DFT results

EuAl2Si2 (space group #164), +1% [0001] uniaxial strain | WC | max. atomic spin moment ms: 6.678 μ_B
MgCo2O3 (space group #44) | PBEsol (remark: not the ground state) | formation energy: -1.31 eV atom⁻¹
Be2ZnCdO4 (space group Pm), -0.5% uniaxial strain along [100] | MACE-MPA-0 (machine-learned potential) | volume per atom: 10.1 Å³/atom
AuI (space group #138) | PBE+D3(BJ) | lattice constant a: 4.270 Å | cell parameter along the c axis: 13.78 Å | density: 8.563 g/cm³ | mean NN distance: 2.637 Å [lab value: a = 4.355, c = 13.709 Å (295 K, synchrotron powder XRD), density 8.25 g/cm³ (293 K, pycnometry)]
SnSSe, two-dimensional (2D) nanosheet | HSE06@PBE | calculated minimum direct band gap: 1.583 eV
ordered In0.5Ga0.5As0.75Sb0.25 (space group #156) | r²SCAN | volume per atom: 27.2 Å³/atom
ordered Sn0.25Ge0.75Te (space group #6) | rev-vdW-DF2 | volume per atom: 29.1 Å³/atom
wurtzite InSb | LDA | volume per atom: 33.2 Å³/atom [lab value: InSb (F-43m): volume 33.98 Å³/atom (diffraction)]
ordered Sn0.25Ge0.25Si0.5O2 (space group #44), +1.5% uniaxial deformation along [010], cell otherwise fixed | rSCAN | harmonic mean of the directional hole effective masses: 1.411 m0
Sc2TaVO8 (space group #82) | PBE0 | calculated minimum direct band gap: 4.856 eV
ordered Sc0.5In0.5N (space group #123), +1% [110] uniaxial strain | r²SCAN0 | calculated bandgap: 2.50 eV
VW3 (space group #65), under biaxial strain of -1% in the (001) plane | PBEsol | average DOS within approximately ±0.2 eV of the Fermi level: 0.460 states/eV per atom | strain-induced change in total energy: 4.554 meV atom⁻¹ | average in-plane stress (tensile positive): -5.180 GPa